Calculated properties

We ran r²SCAN on hexagonal antiperovskite Ba3SbN (P63/mmc) and found that its density is 5.46 g/cm³, its energy above competing phases is -123 meV/atom and its cohesive energy is 3.78 eV/atom.

When orthorhombic Lu4CoGe8 (Pmm2) is calculated with r²SCAN, the computed band gap is 0.00 eV.

When CuPN2 (I-42d) (element: Cu) is calculated with r²SCAN, harmonic, the lowest optical phonon at Γ (negative if imaginary) by r2SCAN is 116 cm⁻¹, the highest phonon at Γ without the LO shift by r2SCAN is 1016 cm⁻¹, the lowest phonon among the waves that double the cell (negative if imaginary) by r2SCAN is 97 cm⁻¹, the most imaginary phonon (negative, or 0 if there is none) by r2SCAN is 0 cm⁻¹, the top of the phonon spectrum by r2SCAN is 1113 cm⁻¹ and the mean phonon frequency by r2SCAN is 494 cm⁻¹.

We ran r²SCAN+rVV10 on cubic Ca6HfO8 (Fm-3m) and found that its bulk modulus is 112 GPa.

We ran HSE06 on rhombohedral Sc2SiTe (R-3m) and found that its computed band gap is 0.00 eV.

When the (113) surface of tetragonal TiGeSb (P4/nmm) is calculated with r²SCAN, the work function is 4.59 eV.

When monoclinic TmCuMo2O8 (C2/c) is calculated with r²SCAN, the formation energy is -2.36 eV per atom.

When triclinic Mn2Fe5 (P-1) is calculated with r²SCAN, the shear modulus is 60 GPa and the Young's modulus is 154 GPa.

We ran r²SCAN on hexagonal LiSiB (P63mc) and found that its computed band gap is 0.95 eV.

We ran r²SCAN on monoclinic CuSn2As3 (Cc) and found that its shear modulus is 33 GPa and its Young's modulus is 83 GPa.

Measurements on MnSnO3 (R-3) find a volume of 12.02 Å³/atom (diffraction). When MnSnO3 (R3c) is calculated with r²SCAN, the volume is 11.7 Å³ per atom.

When Ba3P2S8 (P-3m1) is calculated with HSE06, the computed least direct gap is 3.06 eV.

When the (001) surface of CaCo2Ge2 (I4/mmm) is calculated with r²SCAN, the surface energy is 1.20 J/m².

We ran r²SCAN+U on orthorhombic Na2NiO2 (Cmc21) and found that its density is 3.91 g/cm³ and its energy above competing phases is -17 meV/atom.

When the (001) surface of orthorhombic AgTe5 (Cmcm) is calculated with r²SCAN+rVV10, the work function is 5.05 eV.

We ran r²SCAN on tetragonal Fe14GaSi (P4/mmm) and found that its density is 7.63 g/cm³, its energy above competing phases is 64 meV/atom, its cohesive energy is 4.59 eV/atom and its states at Fermi level is 0.49 per eV per atom.

We ran r²SCAN on the (110) surface of cubic Sr4Al6O12S (I-43m) and found that its ionization potential is 4.30 eV.

We ran diffusion Monte Carlo on cohesion (with LDA's fixed nodes, against r²SCAN) on orthorhombic perovskite yttrium scandate and found that its correction by diffusion Monte Carlo to the cohesive energy is 0.06 eV per atom.

We ran r²SCAN+U on orthorhombic AlCrF5 (Immm) and found that its computed least direct gap is 1.59 eV.

When orthorhombic FeInSn (Fddd) is calculated with r²SCAN+DMFT at 600 K with a fixed double counting, paramagnetic, the paramagnet's gap by DMFT is 0.0 eV, the largest instantaneous local moment along one axis by DMFT is 2.17 μB and the paramagnet's largest lasting local moment along one axis by DMFT is 1.49 μB.

We ran PBEsol+DMFT at 600 K with a fixed double counting on rhombohedral nickel carbide and found that its magnetic ions' share of the states at the poorer edge of the gap by DMFT, taken as 0 if there is no gap or a wide band sets it is 0.00 %.

We ran r²SCAN on the (001) surface of monoclinic Ca4Ni2RhC5 (C2/m) (without spin polarization) and found that its work function is 2.17 eV.

We ran the RPA on a second structure type (on r²SCAN's orbitals) on rhombohedral LiCuF2 (R-3m) and found that its relative energy of the chalcopyrite form by the RPA is 146 meV per atom and its absolute RPA energy difference from the chalcopyrite form is 146 meV per atom.

We ran HSE06 on monoclinic H5IO6 (P21/c) and found that its computed least direct gap is 4.75 eV.

We ran r²SCAN+U on Mn2CrSbO6 (P21/c) and found that its bulk modulus is 194 GPa.

We ran HSE06 on monoclinic BaAs2P (C2/m) and found that its computed band gap is 0.91 eV.

When Th2Zn17-type Sm2Fe15Al2 (R-3m) is calculated with r²SCAN, the mean linear thermal expansion at 300 K in the full quasi-harmonic approximation by r2SCAN is 12.2 10⁻⁶/K and the share of the positive part of the expansion at 300 K that modes with a negative Grüneisen parameter cancel, by r2SCAN is 0.00 %.

We ran r²SCAN on the (10-11) surface of hexagonal Ca3AsP2 (P-62m) and found that its surface energy is 0.87 J/m².

When rhombohedral Mn3WO6 (R-3) is calculated with r²SCAN+U+rVV10, the formation energy is -2.13 eV per atom.

When tetragonal Mg2AgCd8 (P4/mmm) is calculated with r²SCAN, the volume is 21.6 Å³ per atom.

We ran r²SCAN on tetragonal GdNi2B2 (I4/mmm) and found that its largest atomic moment is 7.12 μB, its magnetisation is 1.53 T, its size of the spin polarisation at Fermi level is 27 % and its lead of parallel spins over the best other order is 44 meV per magnetic atom.

When Li3Al2 (R-3m) is calculated with r²SCAN, the shear modulus is 37 GPa and the Young's modulus is 85 GPa.